PbTi2Ba3O9 (Amm2) / r²SCAN / mean electron mass 0.55 electron masses
TiTaO4 (R-3m) / CHGNet 0.3.0 (machine-learned potential) / lowest optical phonon at the zone centre (negative if imaginary) 67.02 cm⁻¹
PbSiBr6 (C2), on the lattice of PbSiCl6 / B3PW91 / calculated band gap 2.81 eV
BiInO2Te (I4mm) / LDA / density 8.773 g/cm³ / mean distance to the nearest neighbour 2.429 Å / lattice constant a 3.814 Å / lattice constant c 12.58 Å / mean distance from the Te site to its 21 nearest neighbours 3.597 Å
GeSi7C7Sn (P3m1), +1% uniaxial strain along [0001] / GGA-PBEsol / mean transverse strain -0.136 %
Ba2TiSnO6 (P4mm), +1% biaxial strain in the (001) plane / rigid-ion Morse (force field) (remark: doubtful) / volume 13.6 Å³ per atom
ordered InSe0.75S0.25 (P3m1) / PBE+D3(BJ) / volume 28.5 Å³ per atom
NbCo6Ge6 (P6/mmm) / GGA-PBEsol / density of states within about 0.4 eV of the Fermi level 0.744 states/eV per atom
2H-WSe2 (P63/mmc), -3% biaxial strain in the (0001) plane / rVV10 / hole mass (harmonic mean over directions) 0.607 m_e / energy relative to the unstrained cell 26.80 meV/atom / mean in-plane stress, positive in tension -6.984 GPa [expt.: WSe2 (monolayer, P63/mmc): hole mass 0.45 m_e (monolayer, temperature dependence of Shubnikov-de Haas oscillation amplitude)]
CoF2 (P42/mnm), -4.5% biaxial strain in the (001) plane / HSEsol / largest spin moment on one atom 2.759 μB [expt.: unstrained CoF2 (rutile, P42/mnm): ordered moment 2.57 μB (powder, for Co, neutron diffraction)]
Zn3SSe2 (P3m1), +1% uniaxial strain along [1-100], other dimensions held / PBE+D3(BJ) / mean electron mass 0.12 electron masses
ordered PbTi0.5Hf0.5O3 (Pmm2), -2% biaxial strain in the (001) plane / LDA (remark: doubtful) / hole mass (harmonic mean over directions) 0.453 m_e
PbAlBa (P-6m2) / PET-MAD-S 1.6 (machine-learned potential) / bulk modulus 36 GPa
Ge2SiN4 (Pm) / GGA-PBEsol / volume 11.7 Å³ per atom
Sn3ZrO8 (P-4m2), on the lattice of ZrTi3O8 / GGA-PBE / mean distance to the nearest neighbour 1.977 Å / mean distance from the Sn site to its 6 nearest neighbours 1.999 Å
ordered CdSe0.5Te0.5 (P3m1), -1.6% biaxial strain in the (0001) plane / bond-order (force field) (remark: without LO-TO splitting) / top optical phonon 219 cm⁻¹
ZrS2 (I4_1/amd) / PBE+D3(BJ) / energy relative to the Fm-3m structure -119.0 meV/atom
In2GeSiO7 (Cm), +2% biaxial strain in the (010) plane / GGA-PBEsol / mean electron mass 0.29 electron masses
GaInO3 (R3m) / GGA-PBEsol / calculated smallest direct gap 1.559 eV [expt.: GaInO3 (β-Ga2O3 type, C2/m): band gap 3.3 eV (approximate)]
ordered MoSSe0.5Te0.5 (P3m1), +1% biaxial strain in the (0001) plane, other dimensions held / rVV10 / energy relative to the unstrained cell 2.707 meV/atom / mean in-plane stress, positive in tension 2.011 GPa
FeLaCa2O6 (R-3), -3.6% biaxial strain in the (0001) plane, other dimensions held / GGA-PBE / largest spin moment on one atom 2.280 μB / energy relative to the unstrained cell 38.27 meV/atom / mean in-plane stress, positive in tension -13.74 GPa
GaBPSb (P3m1) / LDA (remark: doubtful) / mean electronic relative permittivity 11.22 / long-wavelength refractive index (mean over directions) 3.350
ordered CdSe0.25Te0.75 (Pmm2), -3% biaxial strain in the (100) plane / PET-OMat-S+D3(BJ) (machine-learned potential) / volume 32.1 Å³ per atom
InHg (R-3m) / LDA / volume 23.7 Å³ per atom [expt.: volume 24.25 Å³/atom (diffraction)]
Ni2FeMnP2 (Pmn2_1) / GGA-PBEsol / longest distance from Mn to its first shell of neighbours 2.339 Å
Ta2NbC3 (P-3m1) / MACE-MPA-0 (machine-learned potential) (remark: without LO-TO splitting) / top optical phonon 678 cm⁻¹
Mn6Fe3GeSi2 (P-3m1), -2.25% biaxial strain in the (0001) plane / GGA-PBEsol / lattice constant a 3.846 Å / lattice constant c 9.778 Å / density 8.299 g/cm³ / mean distance to the nearest neighbour 2.362 Å / shortest distance from Mn to its first shell of neighbours 2.358 Å / longest distance from Mn to its first shell of neighbours 2.808 Å
AuCsF2 (R-3m) / LDA (remark: doubtful: the gap is so narrow that the bands may be inverted) / mean electron mass 0.54 electron masses
Ni3Co3FeMn (Pmmm) / PET-OMat-S (machine-learned potential) / shear modulus (Hill average) 81.38 GPa / Young's modulus (Hill average) 209.4 GPa
Sn2PbBaO6 (P4/mmm), -0.8% biaxial strain in the (001) plane / SevenNet-0 (machine-learned potential) / volume 14.2 Å³ per atom
SnHfPb2O6 (Fm-3m) / GGA-PBE / hole mass (harmonic mean over directions) 0.506 m_e
CuNi (P-6m2) / GGA-PBEsol / energy relative to the CuPt type structure 15.27 meV/atom